Calculated properties

Within r²SCAN+D3(BJ), monoclinic PdAu2F5 [C2/m] (uniaxial [100] strain of -1%) is found to have a V/N of 15.2 Å^3/atom.

Within r²SCAN+rVV10, orthorhombic ZrSnTe10 [Amm2] (pressure: 6 GPa) is found to have a V/N of 29.1 Å^3/atom.

monoclinic HfZrVS6 [Cm] (ISPIN = 1) was studied in r²SCAN+D3(BJ), where its V/N equals 20.7 Å^3/atom.

PdPtB [P2/m] was studied in PET-MAD-S 1.6 (machine-learned potential), where its V/N equals 12.9 Å^3/atom.

tetragonal C4H12Cl2CuN20 [P4nc] was studied in SevenNet-l3i5+D3(BJ) (machine-learned potential), where its V/N equals 10.0 Å^3/atom. In experiments on it, the volume is 10.27 Å³/atom (294 K, diffraction).

monoclinic Nb12WO33 ((100) plane strained biaxially by +0.5%) was studied in GGA-PBEsol, where its V/N equals 13.8 Å^3/atom.

Within SevenNet-0 (machine-learned potential), tetragonal Ba2Zr2O5 [P4/mmm] is found to have a V/N of 17.0 Å^3/atom.

triclinic C7H5NO5 [P-1] was studied in PET-OMat-S+D3(BJ) (machine-learned potential), where its V/N equals 9.8 Å^3/atom. In experiments on it, the volume is 10.21 Å³/atom (298 K, diffraction).

YCr2AlO6 [R3] (R3 order with 12% unlike pairs) was studied in HSE (remark: not the ground state), where its V/N equals 10.3 Å^3/atom.

monoclinic Sc6HfZrO2 [Cm] was studied in HSE, where its V/N equals 19.2 Å^3/atom.

2H-CuAlO2 ((10-10) plane strained biaxially by +1.5%) was studied in GGA-PBEsol, where its V/N equals 10.2 Å^3/atom. Measurements on unstrained CuAlO2 (P63/mmc) find a volume of 9.99 Å³/atom (diffraction).

hexagonal Xe [P63/mmc] (pressure: 6 GPa) was studied in HSE06+D3, where its V/N equals 39.5 Å^3/atom.

Within PET-OMat-S (machine-learned potential), SrFeAlSe4 [P4/nbm] (at 1 GPa) is found to have a V/N of 26.5 Å^3/atom.

hexagonal Gd3O [P6322] was studied in SevenNet-l3i5 (machine-learned potential), where its V/N equals 22.4 Å^3/atom.

D022 NbPd3 [I4/mmm] ((001) plane strained biaxially by +1.2%) was studied in PET-MAD-S 1.6 (machine-learned potential), where its V/N equals 15.5 Å^3/atom. In experiments on unstrained NbPd3 (I4/mmm), the volume is 14.90 Å³/atom (diffraction).

Within GGA-PBEsol, trigonal CsRbZn2SbP [P-3m1] is found to have a V/N of 30.5 Å^3/atom.